{"formula": "LiCuIn₂Se₂S₂", "sg": "C2, monoclinic", "xc": "GGA-PBEsol", "enthalpy of formation [eV per atom]": -0.7}
{"formula": "In₃Ga₂BSb₆", "sg": "P3m1, trigonal", "xc": "WC", "calculated energy gap [eV]": 0.0}
{"formula": "MnC18N5H16O4", "sg": "P-1", "case": "+4.5% uniaxial strain along [001]", "xc": "r²SCAN+rVV10", "volume per atom [Å^3/atom]": 10, "expt.": "unstrained MnC18N5H16O4 (P-1): volume = 9.96 Å³/atom (296 K, diffraction)"}
{"formula": "delafossite AgInO₂", "xc": "GGA-PBEsol", "calculated energy gap [eV]": 0.3, "expt.": "band gap = 2.05 eV (3-layer polytype, powder, diffuse reflectance)"}
{"formula": "Li₂MgY₃S₆", "sg": "C2/m, monoclinic", "xc": "PET-OMat-S (machine-learned potential)", "bulk modulus K [GPa]": 61}
{"formula": "HfZrMo₄O₁₆", "sg": "C2, monoclinic", "xc": "PET-OMAD-S (machine-learned potential)", "volume per atom [Å^3/atom]": 13}
{"formula": "Y₄AlP₅", "sg": "I4/m, tetragonal", "xc": "PET-OMAD-S (machine-learned potential)", "lowest ω_opt(Γ) (< 0 if imaginary) [1/cm]": -99.48}
{"formula": "PbGe₄SiN₈", "sg": "I4̄, tetragonal", "xc": "GGA-PBEsol", "remark": "doubtful", "harmonic average of the effective mass of holes over crystal directions [mₑ]": 1.409}
{"formula": "Sr₂Cu₂Cr₂TeS₅", "sg": "Pm, monoclinic", "case": "same cell size and shape as Ba₂Cu₂Cr₂TeS₅", "xc": "r²SCAN", "Debye temperature from elastic constants [K]": 286.8}
{"formula": "Ni2Pt", "sg": "P-3m1", "case": "on the lattice of Ir2Pt", "xc": "WC", "magnetic moment [μ_B/atom]": 0.6}
{"formula": "Al2STe2", "sg": "Imm2", "xc": "r²SCAN", "volume per atom [Å^3/atom]": 30}
{"formula": "C₄₀H₆₀N₂O₆", "sg": "P1̄, triclinic", "xc": "HSE06+D3(BJ)", "calculated energy gap [eV]": 1.8, "expt.": "C40H60N2O6 (P-1): optical gap = 1.91 eV (film, optical absorption)"}